First-principles data

According to r²SCAN+U+rVV10, Na2Co5O10 [No. 11] has a maximum magnetic moment on an individual atom of 1.04 Bohr magnetons, a saturation magnetization of 0.00 T and an energy gain of the FM state over the most stable alternative spin configuration of -18 meV per magnetic atom.
At the r²SCAN+U level, tapiolite iron(II) tantalate shows a maximum magnetic moment on an individual atom of 3.49 Bohr magnetons, a saturation magnetization of 0.00 T and an energy gain of the FM state over the most stable alternative spin configuration of -2 meV per magnetic atom. As measured, FeTa2O6 (P42/mnm) has an ordered moment of 4.08 μB (for Fe).
At the DFT (r2SCAN) level, MnReO5 [No. 82] shows a maximum magnetic moment on an individual atom of 3.07 Bohr magnetons, a saturation magnetization of 0.00 T and an energy gain of the FM state over the most stable alternative spin configuration of -28.8 meV per magnetic atom.
According to DFT (r2SCAN), Ni6RuZn [No. 141] has a maximum magnetic moment on an individual atom of 0.37 Bohr magnetons, a saturation magnetization of 0.27 T, an unsigned degree of spin polarisation at EF of 36 % and an energy gain of the FM state over the most stable alternative spin configuration of 9 meV per magnetic atom.
At the DFT (r2SCAN) level, Ba6Mg19In4 [P1] shows a maximum magnetic moment on an individual atom of 0.03 Bohr magnetons, a saturation magnetization of 0.01 T and an unsigned degree of spin polarisation at EF of 1 %.
According to DFT (r2SCAN), Ni3RhPt2 [C2/m] has a maximum magnetic moment on an individual atom of 1.00 Bohr magnetons, a saturation magnetization of 0.53 T, an unsigned degree of spin polarisation at EF of 41 % and an energy gain of the FM state over the most stable alternative spin configuration of 43 meV per magnetic atom.
According to DFT (r2SCAN), Th2Tc2CoNiSi4 [Ibam] has a maximum magnetic moment on an individual atom of 0.92 Bohr magnetons, a saturation magnetization of 0.00 T, an unsigned degree of spin polarisation at EF of 0.00 % and an energy gain of the FM state over the most stable alternative spin configuration of -6 meV per magnetic atom.
According to DFT (r2SCAN), AuTi15O32 [No. 2] (remark: the magnetic order is undecided) has a maximum magnetic moment on an individual atom of 0.34 Bohr magnetons, a saturation magnetization of 0.02 T and an energy gain of the FM state over the most stable alternative spin configuration of 0.0 meV per magnetic atom.
According to DFT (r2SCAN), RbHf3N4 [No. 187] (remark: the magnetic order is undecided) has a maximum magnetic moment on an individual atom of 0.23 Bohr magnetons, a saturation magnetization of 0.09 T and an unsigned degree of spin polarisation at EF of 53 %.
According to r²SCAN+U, Ba2Fe2O5 (dibarium ferrite) [No. 74] has a maximum magnetic moment on an individual atom of 3.96 Bohr magnetons, a saturation magnetization of 0.00 T and an energy gain of the FM state over the most stable alternative spin configuration of -268 meV per magnetic atom. Experiment gives BaFeO2.5 (monoclinic vacancy-ordered perovskite, P21/c) an ordered moment of 3.8 μB (for Fe, 300 K, neutron powder diffraction).
At the DFT (r2SCAN) level, UMo6S8 [No. 148] (remark: the magnetic order is undecided) shows a maximum magnetic moment on an individual atom of 2.40 Bohr magnetons, a saturation magnetization of 0.09 T, an unsigned degree of spin polarisation at EF of 48 % and an energy gain of the FM state over the most stable alternative spin configuration of -4 meV per magnetic atom.
According to DFT (r2SCAN), La16Ti15ReGe16 [I-42m] (remark: the magnetic order is undecided) has a maximum magnetic moment on an individual atom of 1.11 Bohr magnetons, a saturation magnetization of 0.00 T, an unsigned degree of spin polarisation at EF of 0.00 % and an energy gain of the FM state over the most stable alternative spin configuration of -53 meV per magnetic atom.
At the DFT (r2SCAN) level, KBaNiUO6 [P4/nmm] shows a maximum magnetic moment on an individual atom of 0.88 Bohr magnetons, a saturation magnetization of 0.00 T and an energy gain of the FM state over the most stable alternative spin configuration of -3 meV per magnetic atom.
At the DFT (r2SCAN) level, NiFe8Te8 [No. 35] shows a maximum magnetic moment on an individual atom of 3.03 Bohr magnetons, a saturation magnetization of 0.00 T, an unsigned degree of spin polarisation at EF of 0.00 % and an energy gain of the FM state over the most stable alternative spin configuration of -107 meV per magnetic atom.
According to r²SCAN+U, Ca3V17O20 [C2/m] has a maximum magnetic moment on an individual atom of 2.22 Bohr magnetons, a saturation magnetization of 0.00 T and an energy gain of the FM state over the most stable alternative spin configuration of -256 meV per magnetic atom.
At the r²SCAN+rVV10 level, CsLi3Ba4As3 [No. 156] (remark: the magnetic order is undecided) shows a maximum magnetic moment on an individual atom of 0.12 Bohr magnetons, a saturation magnetization of 0.03 T and an unsigned degree of spin polarisation at EF of 20 %.